Computed values

crystal & symmetry & system & measured & functional & remark & highest spin moment of any atom [μ_B] \\
\hline
Ba2O8V3Y & Cmmm, orthorhombic & - & - & PBE+U & - & 1.880 \\
Fe2O7Rb2Si2 & P-31m, trigonal & - & - & PBE+U & - & 3.780 \\
NiCO3 & R-3c & -0.5% biaxial strain in the (0001) plane & NiCO3 (R-3c): ordered moment = 1.9 μB (for Ni, at 4.5 K, by neutron diffraction, on a powder) & WC & - & 1.541 \\
CoGeNa2O4 & Pmn21, orthorhombic & +2% (100) biaxial strain & unstrained CoGeNa2O4 (phase not stated): ordered moment = 3 μB (for Co, 1.2 K) & PBE+U & - & 2.674 \\
Al7Co4FeLu & Imm2, orthorhombic & - & - & PBE & - & 2.210 \\
BaMn2As2 (barium manganese arsenide) & I4/mmm, tetragonal & - & ordered moment = 3.88 μB (tetragonal ThCr2Si2-type, for Mn, 10 K, neutron powder diffraction) & r2SCAN & - & 3.635 \\
FeMgO2 & C2/m, monoclinic & - & - & PBE & not the ground state & 3.321 \\
MnSe (manganese(II) selenide) & R-3m, rhombohedral & +1% (0001) biaxial strain & - & vdW-DF & - & 4.369 \\